Hg4BeSe5 (space group I-4), under biaxial strain of -0.8% in the (100) plane
functional: PET-OMat-S (machine-learned potential)
ΔE vs. the undeformed cell: 0.615 meV atom⁻¹
mean biaxial stress (tension positive): -0.458 GPa

TlBiSTe (space group R3m)
functional: DFT (PBEsol)
K0: 39 GPa

ZnHg2Te3 (space group I4/mmm)
functional: r²SCAN+D3(BJ)
electronic density of states near the Fermi level (within about 0.2 eV): 0.454 states/eV per atom

HfS2 (space group P-3m1), constrained to the HfSe2 lattice
functional: r²SCAN+D3(BJ)
K0: 17 GPa
experiment: unstrained HfS2 (P-3m1): bulk modulus = 31.9 GPa

ScLa2Te (space group Cmme)
functional: DFT (PBEsol)
lowest ω_opt(Γ) (< 0 if imaginary): -89.60 cm-1

Sc4As3S (space group Cmmm)
functional: r2SCAN meta-GGA
electronic density of states near the Fermi level (within about 0.2 eV): 0.231 states/eV per atom

L12 Fe3Al (space group Pm-3m)
functional: DFT-LDA
remark: doubtful
average vF: 2.588 10⁵ m/s

CuCo (space group Pm-3m)
functional: DFT-LDA
net spin moment: 0.70 μ_B/atom

LiBaCoH6 (space group F-43m)
functional: DFT (PBEsol)
remark: doubtful: the cell is unstable against strain in DFT
elastic stiffness constant C11: 69.71 GPa
elastic stiffness constant C12: 23.39 GPa
elastic stiffness constant C44: -154.1 GPa

Sn3Se4Te2 (space group P3m1)
functional: HSE06+D3(BJ)
calculated Eg: 0.00 eV

Co7Pd3 (space group C2/m)
functional: PET-OMat-S (machine-learned potential)
heat of formation: 0.06 eV/atom

InRuNbSc (space group P4mm)
functional: r2SCAN meta-GGA
unit cell dimension a: 3.084 Å
unit-cell parameter c: 7.865 Å
density: 7.854 g/cm3
mean distance to the closest neighbouring atom: 2.805 Å
shortest bond length from Nb to its first coordination sphere: 2.683 Å
distance from Nb to its farthest first-shell neighbor: 2.683 Å

PtVTi2 (space group Ama2)
functional: DFT (PBEsol)
calculated Eg: 0.00 eV

Sn3Mg3Se2Te4 (space group C2/m), uniaxial strain ∥ [001]: +2%
functional: HSE06 hybrid DFT
calculated Eg: 0.36 eV

Sn2CuPd2Au (space group P3m1), uniaxial strain ∥ [1-100]: -0.5%
functional: WC
electronic density of states near the Fermi level (within about 0.2 eV): 0.336 states/eV per atom

CoZr4Si4 (space group C2/m)
functional: HSE06 hybrid DFT
remark: doubtful: it includes the strain energy of another functional's geometry
heat of formation: -0.93 eV/atom

Zn4Sr3Si2 (space group C2/m), 3 GPa
functional: r2SCAN meta-GGA
electronic density of states near the Fermi level (within about 0.2 eV): 0.404 states/eV per atom

Pb3SnS4 (space group C2/m), C2/m order with 46% unlike pairs
functional: r2SCAN meta-GGA
heat of formation: -0.60 eV/atom

ordered InSn0.5Ge0.5Se2 (space group P2/m)
functional: PET-OMat-S (machine-learned potential)
lowest ω_opt(Γ) (< 0 if imaginary): 32.67 cm-1

AgRb2Br7 (space group I4/mmm)
functional: r2SCAN meta-GGA
electron effective mass: 0.22 mₑ

HgCuAgGeTe4 (space group C2), ordered, space group I-4
functional: HSE06 hybrid DFT
calculated Eg: 0.24 eV

AlSnCo2Ir2Hf2 (space group P-4m2)
functional: DFT (PBEsol)
electronic density of states near the Fermi level (within about 0.2 eV): 0.440 states/eV per atom
spin polarisation near the Fermi level: 20.30 %
maximum spin magnetic moment on a single atom: 1.204 μ_B
magnetocrystalline anisotropy energy E_MCA (positive favors an easy axis): 0.043 meV atom⁻¹
uniaxial magnetocrystalline anisotropy constant Ku (positive for easy axis): 0.446 MJ/m³
orbital magnetic moment of the most magnetic element: 0.038 μ_B

C14H8O2 (space group P21/c), at 1 GPa
functional: r²SCAN+D3(BJ)
volume: 8.9 Å³/atom
experiment: C14H8O2 (P21/c) at ambient pressure: volume = 9.93 Å³/atom (260 K, diffraction)

LaLuO3 (space group P3m1), -1.5% uniaxial strain along [11-20]
functional: DFT (PBEsol)
volume: 14.3 Å³/atom

SO2 (space group Aea2), at 2 GPa
functional: PBEsol+D3(BJ)
calculated minimum direct band gap: 3.328 eV

MgCdZn4Te6 (space group P3m1)
functional: r2SCAN meta-GGA
volume: 30.5 Å³/atom

PdPt2La3Mg3 (space group P-62m), under biaxial strain of -1% in the (0001) plane
functional: PET-OMat-S (machine-learned potential)
volume: 23.7 Å³/atom

AlB2N2P (space group Imm2)
functional: r2SCAN meta-GGA
volume: 9.0 Å³/atom

ordered Na0.5Li0.5PbCl3 (space group R3)
functional: DFT (PBEsol)
elastic stiffness constant C13: 15.50 GPa
elastic stiffness constant C33: 25.37 GPa
elastic stiffness constant C44: 10.49 GPa
VRH Poisson's ratio: 0.334
longitudinal wave speed cL in a polycrystal: 2.763 km/s
polycrystalline transverse sound velocity: 1.379 km/s

ordered Hf0.25Ti0.75O2 (space group P422)
functional: r2SCAN meta-GGA
energy at which optical absorption first reaches 10 per micrometre: 3.410 eV
reflectance R at λ = 589 nm: 21.84 %
refractive index at a wavelength of 589 nm: 2.755
optical constant k at λ = 589 nm: 0.000
refractive index at a wavelength of 193 nm: 2.413
optical constant k at λ = 193 nm: 1.708

AuNi9Sb2 (space group P4/mmm)
functional: r2SCAN meta-GGA
calculated Eg: 0.00 eV

Al3WTi2 (space group Cmmm)
functional: PET-OMat-S (machine-learned potential)
remark: without LO-TO splitting
highest phonon wavenumber at q = 0 (without LO–TO splitting): 330 cm-1